Computed values

HfTiO₄ (P4̄m2, #115) by SevenNet-l3i5 (machine-learned potential) => volume per atom 10.7 Å³/atom
W₂Ti₂Si₃Ge (Pmm2, #25), +1% (010) biaxial strain by PBEsol => DOS near E_F (about ±0.2 eV) 0.431 states/eV per atom, E_strain 2.236 meV/atom, average in-plane normal stress (+ tensile, − compressive) 2.449 GPa
B2 CsCl by LAK => volume per atom 35.4 Å³/atom [observed: volume = 35.04 Å³/atom (diffraction)]
TiMoH (Cm, #8) by r2SCAN => DOS near E_F (about ±0.2 eV) 0.681 states/eV per atom, Fermi velocity averaged over the Fermi surface 3.811 10⁵ m/s
GaHO₂, freestanding sheet by PET-OMAD-S (machine-learned potential) => lowest Γ-point phonon frequency excluding acoustic modes (imaginary reported as negative) 87.66 cm⁻¹
CaF2 (Fm-3m), +0.75% uniaxial strain along [110] by GW (G0W0@PBE) => calculated minimum direct band gap 10.80 eV [observed: unstrained CaF2 (fluorite, Fm-3m): smallest direct gap = 11.7 eV (single crystal, Γ15-Γ1 interband transition, above exciton peak, reflection spectra)]
Ti₂CoAl₃ (P4mm, #99), external pressure of 5 GPa by r2SCAN => volume per atom 14.0 Å³/atom
CdHgSSe (Pmm2, #25) by LDA => volume per atom 26.2 Å³/atom
AuN₂ (Fmmm, #69), constrained to the AuO₂ lattice by r²SCAN+rVV10 => DOS near E_F (about ±0.2 eV) 0.686 states/eV per atom, Fermi velocity averaged over the Fermi surface 3.481 10⁵ m/s
InScN₂ (P3m1, #156) by vdW-DF => hole eff. mass (directional harmonic avg.) 1.049 m0
beta-quartz GeO₂, external pressure of 9 GPa by PBE => volume per atom 15.1 Å³/atom [observed: GeO2 (P42/mnm) at ambient pressure: volume = 9.20 Å³/atom (diffraction)]
AcN (P63mc) by r2SCAN => unit-cell edge length a 4.288 Å, c 6.269 Å, volumetric mass density 8.020 g/cm³, average nearest-neighbor distance 2.543 Å